Calculated properties

DFT (PBE) run on Al1 As2 Ga2 In1 Sb2 in Cm, monoclinic finished: mean distance from Sb to its 4 nearest neighbours = 2.702 Å, mean distance from As to its 4 nearest neighbours = 2.579 Å
DFT-LDA run on ordered Ta0.5Nb0.5C in P4/mmm, tetragonal, (110) slab, t_film = 6.7 Å finished: density of states within about 0.2 eV of the Fermi level = 0.406 states/eV per atom
DFT (PBE) run on niobium digermanide in P6222, hexagonal, (0001) slab, t_film = 9.1 Å finished: surface energy = 1.75 J/m2
TPSS run on 1T-SnSSe, neutral fluorine interstitial, 27-atom supercell, referenced to the pure elements (remark: doubtful: it includes the strain energy of another functional's geometry) finished: defect formation energy = -0.98 eV
DFT (PBE) run on Fe1 Ni1 Si2 in P21, monoclinic, (100) slab, t_film = 4.5 Å (remark: doubtful) finished: electron affinity = 4.82 eV
DFT-LDA run on barium silicide in P6/mmm, hexagonal finished: lattice constant a = 4.058 Å, lattice constant c = 4.976 Å, density = 4.527 g/cm³, mean distance to the nearest neighbour = 2.701 Å, shortest distance between two atoms = 2.343 Å; vs measured: a = 4.39, c = 4.83 Å (diffraction); BaSi2 (orthorhombic BaSi2 type, Pnma): density = 3.54 g/cm³
r2SCAN+rVV10 run on H2CoO2 in P-3m1 finished: spin polarisation near the Fermi level = -100 %, largest spin moment on one atom = 2.707 μB
DFT (PBEsol) run on Ge3 Pd2 Pt4 in Amm2, orthorhombic finished: density of states within about 0.4 eV of the Fermi level = 0.225 states/eV per atom
DFT (PBEsol) run on C2 Si1 Zr1 in P63mc, hexagonal, (10-10) slab, t_film = 8.5 Å finished: surface energy = 1.29 J/m2
DFT (PBE) run on Li1 O2 Rh1 in I41/amd, tetragonal, cobalt substituting for lithium, 1 of 8 replaced finished: substitution energy = 4.27 eV
DFT (PBE) run on diniobium pentoxide in Pmmn, orthorhombic, (010) slab, t_film = 6.4 Å finished: electron affinity = 3.90 eV; vs measured: Nb2O5 (phase not stated): electron affinity = 4.25 eV (from conduction band minimum versus vacuum)
PBE0@PBE run on rhombohedral tungsten(IV) sulfide, sheet, 5 layers thick (remark: doubtful) finished: ionization energy = 5.70 eV; vs measured: WS2 (R3m): ionisation energy = 5.74 eV (film, 1 layer)
DFT-LDA run on SrSi in Cmcm, (100) surface, 9.4 Å film finished: surface energy = 1.05 J/m2
PBEsol+U run on S2 Se1 Zn3 in Imm2, orthorhombic, (010) slab, t_film = 11.6 Å finished: electron affinity = 3.70 eV
DFT (PBEsol) run on Zn2Cd3S4Te in I-4m2 finished: volume = 24.0 Å³/atom
DFT (PBE) run on ordered CaSe0.5S0.5 in P4/mmm, tetragonal finished: bulk modulus = 52 GPa
PET-OMat-S (machine-learned potential) run on SiC in Ama2, (100) surface, 4.3 Å film finished: surface energy = 0.49 J/m2; vs measured: SiC (phase not stated): mean surface energy = 2.8 J/m² (ceramic)
DFT (PBE) run on Al8 Cu6 Ir1 Ru1 in Cmmm, orthorhombic, nickel substituting for copper (next to 8 Al and 6 Cu), dopant: Ni, 16.7% finished: density of states within about 0.4 eV of the Fermi level = 0.222 states/eV per atom
DFT (PBEsol) run on NiAgIn4 in I422, (100) surface, 10.0 Å film finished: density of states within about 0.2 eV of the Fermi level = 0.485 states/eV per atom
MACE-MPA-0 (machine-learned potential) run on TiTaAl6 in Cmmm, neutral Ti vacancy, 32-atom cell, from the pure elements finished: defect formation energy = 2.39 eV
DFT-LDA run on Ag4 Br1 Cl1 I2 in I4mm, tetragonal, sheet, 2 layers thick finished: calculated band gap = 1.16 eV
r2SCAN meta-GGA run on Sn2 W1 in P6222, hexagonal finished: volume = 19.5 Å³/atom
optB88-vdW run on Nb3CN2 in Immm, (010) surface, 4.4 Å film finished: density of states within about 0.2 eV of the Fermi level = 0.591 states/eV per atom
optB88-vdW run on Al2Ru in Fm-3m, (110) surface, 8.2 Å film finished: density of states within about 0.2 eV of the Fermi level = 0.574 states/eV per atom
DFT (PBE) run on Co1 Cu1 Si2 in Pmn21, orthorhombic, (010) slab, t_film = 5.2 Å finished: work function = 4.79 eV
r2SCAN meta-GGA run on barium dichloride in P-62m, hexagonal, (10-10) slab, t_film = 13.8 Å finished: electron affinity = 1.92 eV
rev-vdW-DF2 run on ordered PdSe1.5S0.5 in P21, monoclinic, tellurium substituting for sulfur, 1 of 4 replaced finished: lattice constant a = 5.955 Å, lattice constant b = 5.873 Å, lattice constant c = 7.160 Å, mean distance from the doped site to its 3 nearest neighbours = 2.603 Å, change in volume per atom = 1.816 %
PBE+D3(BJ) run on B1 indium mononitride, neutral indium vacancy, supercell size: 32 atoms (remark: doubtful) finished: density of states within about 0.4 eV of the Fermi level = 0.388 states/eV per atom
DFT (PBE) run on TiSi2-type titanium digermanide, (100) slab, t_film = 7.6 Å finished: density of states within about 0.2 eV of the Fermi level = 0.792 states/eV per atom
r2SCAN+D3(BJ) run on C2 Cd1 O6 Zn1 in R-3, rhombohedral, neutral carbon vacancy, 40-atom supercell, referenced to the pure elements finished: defect formation energy = 10.05 eV
SevenNet-0 (machine-learned potential) run on Mo1 S2 Se2 Ta1 in P3m1, trigonal, phosphorus substituting for sulfur (next to 3 Ta), 1 of 8 replaced (remark: doubtful: it includes the strain energy of another functional's geometry) finished: substitution energy = 0.69 eV
r2SCAN meta-GGA run on C1 N4 Nb3 Ta2 in P3m1, trigonal, silicon substituting for carbon, 1 of 4 replaced finished: density of states within about 0.4 eV of the Fermi level = 0.303 states/eV per atom